First-principles data

When CrZnF6 in R-3 ([0001] axis strained uniaxially by +2.4%) is calculated with r2SCAN (remark: without LO-TO splitting), the maximum zone-center phonon frequency (no LO-TO splitting) is 639 cm⁻¹. When Cu4Ti in I4/m is calculated with LAK, the computed bandgap energy is 0.0 eV. When PtZr2Ti in Ama2 is calculated with PBEsol (remark: without LO-TO splitting), the maximum zone-center phonon frequency (no LO-TO splitting) is 271 cm⁻¹. We ran r2SCAN+SOC on Zr3Nb3N4 in R32 (on the lattice of Zr3Mo3N4) and found that its DOS within ~0.2 eV of E_F is 0.497 states/eV per atom. We ran PBEsol on Sn6Si3Ge in R3m (+1% [11-20] uniaxial strain, lateral dimensions fixed) (remark: without LO-TO splitting) and found that its maximum zone-center phonon frequency (no LO-TO splitting) is 352 cm⁻¹. We ran HSE06 on GeTe2 in Pbcn and found that its mean atomic volume is 31 Å3/atom. We ran PBEsol on Ir6WZr in P-6m2 (using the TaWIr6 cell parameters) and found that its DOS within ~0.2 eV of E_F is 0.408 states/eV per atom. We ran LDA on PtCoRuW in Pmmm (using the WRuCoNi cell parameters) and found that its net spin moment is 0.0 μ_B/atom. When VTaLa2O8 in I-4m2 is calculated with PBEsol, the mean atomic volume is 16 Å3/atom. When AlLiS2 in P-3m1 is calculated with LDA, the formation enthalpy is -1.4 eV per atom. When WCaSe4 in I41/a is calculated with PBEsol, the stiffness matrix element C13 is 29.14 GPa, the stiffness matrix element C33 is 39.71 GPa, the stiffness matrix element C44 is 7.89 GPa, the Poisson's ratio (Hill) is 0.378, the polycrystalline longitudinal elastic wave velocity v_l is 2.996 km s⁻¹ and the v_t (polycrystal) is 1.329 km s⁻¹. We ran r2SCANh on Ga3InS6 in R3 and found that its computed minimum direct band gap is 1.696 eV. We ran PBEsol on beta-cristobalite SiO2 in I-42d ((001) biaxial strain, ε = -0.8%) and found that its strain energy is 0.315 meV atom⁻¹ and its average in-plane stress (tensile positive) is -0.317 GPa. When ZrAg3NaSe4 in P-43m is calculated with PBEsol, the total (electronic + ionic) dielectric constant is 7. We ran r2SCAN on TiTaSb in I4/mmm (+1.8% shear strain between [001] and [110]) and found that its DOS within ~0.2 eV of E_F is 0.574 states/eV per atom, its strain energy is 0.791 meV atom⁻¹ and its shearing stress is 0.728 GPa. When NaMgSb in P4/nmm is calculated with SCAN (remark: doubtful: it includes the strain energy of another functional's geometry), the formation enthalpy is -0.6 eV per atom. We ran DD-r2SCANH on Zn2HgBeMg2Te6 in C2 ([100], [010] shear strain component = +6.75%) and found that its computed minimum direct band gap is 2.122 eV. When SnPb2MgS4 in P2/m ([100] axis strained uniaxially by +1.2%) is calculated with r2SCAN, the distance from magnesium to the furthest atom in its first coordination sphere is 2.739 angstrom and the mean lateral strain ε_lat is -0.337 %. When KTlS in P3m1 is calculated with HLE17, the hole effective mass (harmonic mean over directions) is 1.560 m₀. We ran SevenNet-0 (machine-learned potential) on wurtzite CdO (input structure: wurtzite (B4)) and found that its mean atomic volume is 17 Å3/atom. Experimentally, CdO (Fm-3m) has a volume of 12.94 Å³/atom (diffraction). We ran r2SCAN on MgCdSeS in P1 (remark: doubtful) and found that its hole effective mass (harmonic mean over directions) is 0.599 m₀. We ran HSE06 on BiFr4AsP4 in Fmm2 (remark: doubtful: it includes the strain energy of another functional's geometry) and found that its formation enthalpy is -0.4 eV per atom. We ran rVV10 on WMo2STe3Se2 in Cm and found that its formation enthalpy is -0.4 eV per atom. When MgNaAsO4 in I-4 is calculated with r2SCAN, the formation enthalpy is -2.1 eV per atom. When Mg4LaAg in P4/mmm (on the lattice of Mg4ScAg) is calculated with HSE06 (remark: without LO-TO splitting), the maximum zone-center phonon frequency (no LO-TO splitting) is 276 cm⁻¹. When AuCaSr2 in Amm2 is calculated with LDA+SOC, the DOS within ~0.2 eV of E_F is 0.704 states/eV per atom and the average v_F is 3.263 10⁵ m/s. We ran HSE06 on RhFeBaP2 in I-4m2 ([001] axis strained uniaxially by +0.5%) and found that its mean atomic volume is 19 Å3/atom. We ran r2SCAN on Ge5SSeTe3 in Cm (under biaxial strain of +2% in the (001) plane, other dimensions fixed) and found that its strain energy is 4.649 meV atom⁻¹ and its average in-plane stress (tensile positive) is 1.363 GPa. We ran TASK on LaSbAs in P-6m2 (remark: doubtful) and found that its average v_F is 7.826 10⁵ m/s. When Ni2VTiSi4 in P4/mmm is calculated with r2SCAN, the DOS within ~0.2 eV of E_F is 0.496 states/eV per atom, the spin polarisation near the Fermi level is 12.56 % and the largest atomic spin magnetic moment is 0.986 Bohr magnetons. We ran r2SCAN on MgS in Pmmn (using the MgSe cell parameters) and found that its computed bandgap energy is 3.4 eV. We ran HSE06 on KGaSnS4 in I-4 and found that its mean atomic volume is 29 Å3/atom.